Computed values

With PBEsol+DMFT, we obtain for the FeCo4Ni8(100) surface (space group C2/m) (film thickness 3.9 Å) a largest lasting moment of a d shell in the paramagnet of 2.455 μB and a largest instantaneous moment of a d shell of 2.704 μB.
Calculations on the (001) surface of Ti5Ru6Al (space group Immm) (6.4 Å film) with HSE yield a density of states within about 0.2 eV of the Fermi level of 0.422 states/eV per atom.
Calculations on neutral Nb_Zr in ZrNb4VN6 (space group R3) (48 atoms per supercell, pure elements as reference) with r2SCAN+SOC (remark: doubtful: it includes the strain energy of another functional's geometry) yield a formation energy of 1.01 eV.
Calculations on Cd_Au (11-fold site) in Au2Zn3Sn2 (space group P6_3/mmc) (1 out of 12) with vdW-DF3-opt2 yield a density of states within about 0.4 eV of the Fermi level of 0.335 states/eV per atom.
Experiment gives undoped TeO3 (VF3-type rhombohedral (phase I, beta-TeO3), R-3c) a band gap of 3.25 eV (powder). Calculations on Se_Te in TeO3 (space group R-3c) (1 out of 8) with HSE yield a computed widest gap near the Fermi level of 2.667 eV and a computed gap between filled and empty levels of 2.667 eV.
With GGA-PBEsol, we obtain for MgPt2Al (space group I4/mmm) a density of states within about 0.4 eV of the Fermi level of 0.283 states/eV per atom.
With r²SCAN, we obtain for Nb2AlC MAX phase (space group P6_3/mmc) a density of states within about 0.4 eV of the Fermi level of 0.350 states/eV per atom.
With r²SCAN, we obtain for Ba2SrLaRuZnO8 (space group Amm2) (remark: doubtful: the cell and its end members may not have kept one structure) an energy of mixing from Sr3LaRuZnO8 and Ba3LaRuZnO8 in the Amm2 structure of 16.73 meV/atom.